PET-MAD-S 1.6 (machine-learned potential) run on ordered Hf₀.₄Zr₀.₆N (space group #166), +1.5% isotropic strain within the (0001) plane finished: strain energy per atom = 6.028 meV atom⁻¹, average of the two in-plane principal stresses (tension taken as positive) = 5.355 GPa
RPBE run on AuNi₃In₂ (space group #187) finished: average volume per atom = 17.7 Å3/atom
SevenNet-0 (machine-learned potential) run on CaMgFeH₆ (space group #216) finished: heat of formation = -0.46 eV/atom
LAK run on LaYAl2O6 (space group R32) (remark: doubtful) finished: hole effective mass (harmonic mean over directions) = 1.717 m_e
rSCAN run on ordered InTe₀.₅S₀.₅ (space group #69), +1% isotropic strain within the (001) plane finished: strain energy per atom = 0.968 meV atom⁻¹, average of the two in-plane principal stresses (tension taken as positive) = 0.524 GPa
PET-OMAD-S (machine-learned potential) run on SnGeBi₄Te₈, freestanding sheet, uniaxially strained by +1% along a shortest lattice vector finished: strain energy per atom = 0.408 meV atom⁻¹, uniaxial stress as force per unit width (positive for tension) = 0.554 N/m
HSE06@PBE run on SiPH₆F, freestanding sheet finished: calculated electronic band gap = 6.40 eV
GW (G0W0 from PBE) run on zinc-blende ZnS finished: calculated electronic band gap = 3.10 eV [lab value: band gap = 3.54 eV (sphalerite, 298 K)]
DFT-PBEsol run on ZrTa₃AlC₅ (space group #160) finished: DOS near E_F (about ±0.2 eV) = 0.221 states/eV per atom
DFT-PBEsol run on LaYO₃ (space group #156) finished: minimum optical phonon frequency ω_min at the Γ point (imaginary modes negative) = 119.6 cm⁻¹, mean electronic dielectric constant ε_∞ = 4.714, mean long-wavelength refractive index = 2.171, signed birefringence (n_ε − n_ω) = -0.039
r²SCAN+rVV10 run on SnTa₂CGe₂ (space group #156) finished: DOS near E_F (about ±0.2 eV) = 0.508 states/eV per atom
PBE0@PBE run on AuBiF₄ (space group #65) finished: calculated direct band gap = 2.648 eV
rev-vdW-DF2 run on MoReS₃Se (space group #25), under uniaxial strain of +1.6% in the [010] direction finished: a = 3.154 angstrom, unit-cell parameter b = 12.70 angstrom, lattice constant c = 5.526 angstrom, mass per unit volume = 6.861 g cm⁻³, mean nearest-neighbor separation = 2.424 angstrom, shortest Mo–neighbor distance in the first coordination shell = 2.397 angstrom
DFT-PBEsol run on WMo3Ir2Pt2 (space group Pmm2) finished: largest Mo–ligand distance in the first coordination shell = 2.803 angstrom
Stillinger-Weber (force field) run on ordered CdS₀.₇₅Te₀.₂₅ (space group #156) finished: K_0 = 56 GPa
DFT (LDA) run on KCrSe₂ (space group #166) finished: magnetization M = 0.75 μB/atom [lab value: saturation moment per atom = 0.6825 μB (in a saturating field, 2 K, vibrating-sample magnetometry)]
PET-OMat-S (machine-learned potential) run on ordered Ge₀.₈₇₅Si₀.₁₂₅ (space group #156) finished: average volume per atom = 23.4 Å3/atom
HSE03 run on wurtzite AlP finished: calculated direct band gap = 2.967 eV [lab value: AlP (F-43m): smallest direct gap = 3.6 eV (298 K, at zone centre)]
WC run on RuCo₃NiSi₁₀ (space group #44), +3% isotropic strain within the (001) plane finished: calculated electronic band gap = 0.00 eV
PBE+D3(BJ) run on ordered Mo₀.₇₅W₀.₂₅S₂ (space group #25), -1.6% isotropic strain within the (010) plane finished: a = 3.099 angstrom, unit-cell parameter b = 12.15 angstrom, lattice constant c = 5.369 angstrom, mass per unit volume = 5.981 g cm⁻³, mean nearest-neighbor separation = 2.390 angstrom, shortest Mo–neighbor distance in the first coordination shell = 2.388 angstrom
DFT-PBEsol run on Al₃P₂As (space group #44), uniaxial strain ∥ [001]: +2%, transverse dimensions constant finished: mean nearest-neighbor separation = 2.398 angstrom, shortest As–neighbor distance in the first coordination shell = 2.456 angstrom, largest As–ligand distance in the first coordination shell = 2.471 angstrom
rVV10 run on In₂NP (space group #156) finished: calculated electronic band gap = 0.00 eV
DFT-PBE run on ordered PtGe₀.₂₅Si₀.₇₅ (space group #6) (remark: doubtful: it includes the strain energy of another functional's geometry) finished: heat of formation = -0.60 eV/atom
DFT-PBEsol run on Al₃Nb₃N₈ (space group #6) finished: calculated electronic band gap = 1.03 eV
DFT-PBEsol run on GaCrP (space group #189), at the lattice parameters of TiCrP finished: DOS near E_F (about ±0.2 eV) = 0.750 states/eV per atom
DFT-PBEsol run on TaNbN (space group #156), under uniaxial strain of +0.5% in the [0001] direction finished: DOS near E_F (about ±0.2 eV) = 0.380 states/eV per atom, average v_F = 6.441 10⁵ m/s, strain energy per atom = 0.245 meV atom⁻¹, σ (uniaxial, tension positive) = 1.590 GPa
WC run on VS₂, freestanding sheet, at the lattice parameters of VSe₂ finished: WF = 5.62 eV
SCAN run on Hf₃NbO₈ (space group #115) (remark: doubtful) finished: DOS near E_F (about ±0.4 eV) = 0.259 states/eV per atom
DFT (r2SCAN) run on beta-tridymite SiO2 (space group P63/mmc), at 4 GPa (remark: doubtful) finished: hole effective mass (harmonic mean over directions) = 1.448 m_e
DFT-PBEsol run on MoCr3 (space group Cmmm), +2% uniaxial strain along [010] finished: DOS near E_F (about ±0.2 eV) = 0.776 states/eV per atom, average v_F = 4.711 10⁵ m/s, strain energy per atom = 5.016 meV atom⁻¹, σ (uniaxial, tension positive) = 6.271 GPa
PBE+D3(BJ) run on ordered Mg₀.₅Hg₀.₅Cl₂ (space group #115) finished: mass per unit volume = 3.760 g cm⁻³, mean nearest-neighbor separation = 2.447 angstrom, a = 4.019 angstrom, lattice constant c = 10.03 angstrom, average of the 4 shortest interatomic distances from the Mg site = 2.365 angstrom
DFT (r2SCAN) run on La₂Sc₂InN₅ (space group #12) finished: calculated direct band gap = 1.289 eV